orthorhombic ordered Sn0.5Si0.5HfO4 (Pmmm, orthorhombic) by SevenNet-l3i5 (machine-learned potential) => highest zone-centre vibration of the computed cell 858.9 cm⁻¹, energy relative to the Immm order 78.79 meV/atom
monoclinic MnBr2 (manganese(II) bromide) (C2/m, monoclinic), pressure: 3 GPa by rev-vdW-DF2 => theoretical band gap 1.27 eV; vs observed: MnBr2 (P-3m1): band gap = 4.4 eV (film, 1 layer, 1.7 K, scanning tunnelling spectroscopy)
monoclinic Mn2SiTeO7 (Cm, monoclinic) by SCAN => largest spin moment on one atom 3.739 μB
tetragonal Sn2Ni3Pt3 (P-4m2, tetragonal), lattice parameters set to Pt3Ni3Pb2 values by PBEsol (remark: doubtful) => density of states within about 0.2 eV of the Fermi level 0.417 states/eV per atom
monoclinic LuAuCl4 (C2/m, monoclinic) by PBE+D3(BJ) => density 5.247 g/cm³, mean distance to the nearest neighbour 2.612 Å, lattice constant a 11.91 Å, lattice constant b 3.881 Å, lattice constant c 7.061 Å, β of the conventional cell 94.94 °
ScAlN2 (R-3m) by PBE => energy of formation -1.56 eV/atom
tetragonal RuTiO4 (P-421m, tetragonal), +0.5% axial strain in the [001] direction by SevenNet-0 (machine-learned potential) (remark: without LO-TO splitting) => top optical phonon 705 cm-1
tetragonal Ni8CoFe2Mn (P4/mmm, tetragonal), -3% axial strain in the [001] direction by PBE => lattice constant a 3.584 Å, lattice constant c 10.37 Å, density 8.660 g/cm³, mean distance to the nearest neighbour 2.478 Å, shortest distance from Fe to its first shell of neighbours 2.470 Å, longest distance from Fe to its first shell of neighbours 2.535 Å
BiSbSeTe2, sheet, +0.8% uniaxial strain in its plane, at right angles to a shortest lattice vector by HSE06@PBE (remark: doubtful) => electron affinity 4.45 eV
LaLuAl2O6 (I-42m) by SevenNet-0 (machine-learned potential) (remark: without LO-TO splitting) => top optical phonon 739 cm-1
trigonal ZnGeN2 (zinc germanium nitride) (P3m1, trigonal) by HSEsol => theoretical band gap 0.30 eV; vs observed: ZnGeN2 (Pna21): band gap = 3.4 eV (vapor-liquid-solid grown, photoluminescence)
cubic ordered Zr0.75Ti0.25Se2 (P-43m, cubic) by PBEsol => density 5.806 g/cm³, mean distance to the nearest neighbour 2.598 Å, lattice constant a 6.485 Å, mean distance from the Se site to its first shell of neighbours 2.634 Å
Cd3Ga2O6 (R3m), -3% uniaxial strain along [11-20] by MACE-MPA-0 (machine-learned potential) => volume 13.9 Å³/atom
PtAl2 (I4/mmm), -3% biaxial strain in the (001) plane by EAM (force field) (remark: doubtful: it relaxed to a cell whose proportions differ from the given one's by over 8%) => lowest optical phonon at the zone centre (negative if imaginary) 163.4 cm⁻¹
orthorhombic NiCo2Fe3 (Cmmm, orthorhombic), (001)-plane biaxial strain: +2% by PBE => lattice constant a 3.978 Å, lattice constant b 11.95 Å, lattice constant c 2.910 Å, density 8.265 g/cm³, mean distance to the nearest neighbour 2.457 Å, shortest distance from Fe to its first shell of neighbours 2.449 Å
rhombohedral NiFe3Sb12 (R-3, rhombohedral) by PBE => largest spin moment on one atom 0.690 μB
rhombohedral YAlO3 (yttrium orthoaluminate) (R-3c, rhombohedral) by SevenNet-0+D3(BJ) (machine-learned potential) => lowest optical phonon at the zone centre (negative if imaginary) -49.89 cm⁻¹
rhombohedral SnHfCd2O6 (R3, rhombohedral) by PBE => bulk modulus 160 GPa
Mg2SnGeO6 (R3), +4.5% shear strain between [1-100] and [0001] by LAK => theoretical band gap 4.41 eV
rhombohedral B4NAsSb2 (R3m, rhombohedral) by r²SCAN (remark: doubtful: it includes the strain energy of another functional's geometry) => energy of formation 0.52 eV/atom
Ge5Si9 (R3m) by PBE (remark: doubtful: it includes the strain energy of another functional's geometry) => energy of formation 0.04 eV/atom
hexagonal AlTi3Si2 (P63/mmc, hexagonal) by PET-MAD-S 1.6 (machine-learned potential) => volume 17.0 Å³/atom
tetragonal SnTiBa2O6 (P4/mmm, tetragonal), (001)-plane biaxial strain: -0.5% by PBEsol => lattice constant a 4.047 Å, lattice constant c 8.125 Å, density 6.704 g/cm³, mean distance to the nearest neighbour 2.162 Å, shortest distance from Ti to its first shell of neighbours 1.953 Å, longest distance from Ti to its first shell of neighbours 2.024 Å
vacancy-ordered double perovskite rubidium hexabromostannate by LDA => theoretical smallest direct gap 1.074 eV